Computed values

When NaTaO3 (orthorhombic perovskite, Pnma) is measured, the formation enthalpy is -1378 kJ/mol (powder, 298 K, oxide melt solution calorimetry with thermochemical cycle). DFT-PBEsol gives NaTaO3 (sodium tantalate) (R3c, rhombohedral) an enthalpy of formation of -2.70 eV/atom.

DFT-PBEsol predicts that PuSn2 (P6/mmm, hexagonal) has an enthalpy of formation of -0.33 eV/atom.

PET-MAD-S 1.6 (machine-learned potential) predicts that PdCd2Cu2Au2 (Pmm2, orthorhombic) ((1+1) SL) has an enthalpy of formation of -0.09 eV/atom.

Experiment gives IrSi (Pnma) a formation enthalpy of -0.667 eV per atom. DFT-PBEsol predicts that MnP-type IrSi (Pnma) has an enthalpy of formation of -0.73 eV/atom.

SG4 predicts that chalcopyrite magnesium germanium arsenide has an enthalpy of formation of -0.19 eV/atom.

DFT-r2SCAN gives SmInTe2 (R-3m, rhombohedral) an enthalpy of formation of -1.12 eV/atom.

DFT-PBEsol predicts that Ti2ON (P4/mmm, tetragonal) has an enthalpy of formation of -2.24 eV/atom.

DFT (LDA) gives HfAuGa (F-43m, cubic) an enthalpy of formation of -0.52 eV/atom.

PET-OMat-S (machine-learned potential) gives LiSmSe2 (R-3m, rhombohedral) an enthalpy of formation of -1.68 eV/atom.

BLYP predicts that NbAl (P4/mmm, tetragonal) has an enthalpy of formation of -0.29 eV/atom.

DFT (LDA) gives CrMoAs4 (P-6m2) (1 + 1 superlattice) an enthalpy of formation of -0.10 eV/atom.

BEEF-vdW gives La2MnRh2 (Immm, orthorhombic) (remark: doubtful: it includes the strain energy of another functional's geometry) an enthalpy of formation of -0.54 eV/atom.

When AgGaS2 (I-42d) is measured, the formation enthalpy is -302.8 kJ/mol (298 K, EMF). DFT-PBEsol gives chalcopyrite silver gallium sulfide (I-42d, tetragonal) an enthalpy of formation of -0.52 eV/atom.

DFT-r2SCAN predicts that Fe4Co2SiGe (Pmn21) (2 + 2 superlattice) has an enthalpy of formation of -0.22 eV/atom.

DFT-PBEsol gives MgCdSc4O2 (R-3m, rhombohedral) ((1+1) SL) an enthalpy of formation of -1.60 eV/atom.

DFT-PBEsol predicts that LaCoNi (Imma, orthorhombic) has an enthalpy of formation of -0.16 eV/atom.

PET-OMat-S (machine-learned potential) predicts that Y3ZnN (P4/mmm, tetragonal) has an enthalpy of formation of -0.80 eV/atom.

DFT-r2SCAN predicts that Ba2Sr2Hg3Ga (Pmm2) (1 + 1 superlattice) has an enthalpy of formation of -0.50 eV/atom.

Experiment gives WO2 (P21/c) a formation enthalpy of -589.6 kJ/mol (298 K, Kubaschewski thermochemical tables). SCAN+rVV10 gives rutile-type tungsten dioxide an enthalpy of formation of -2.00 eV/atom.

PET-MAD-S 1.6 (machine-learned potential) predicts that CaAg2Ge2 (I4/mmm) has an enthalpy of formation of -0.32 eV/atom.

rVV10 gives a two-dimensional crystal of CoSe (cobalt(II) selenide) an enthalpy of formation of -0.06 eV/atom.

DFT-HSE06 predicts that WBC (P2/m) (1 + 1 superlattice) has an enthalpy of formation of 0.09 eV/atom.

DFT-PBEsol gives NiZn3 (I4/mmm, tetragonal) an enthalpy of formation of -0.18 eV/atom.

DFT-HSE06 predicts that Sr2LiAgIn4Sn2 (Aem2, orthorhombic) ((2+2) SL) has an enthalpy of formation of -0.43 eV/atom.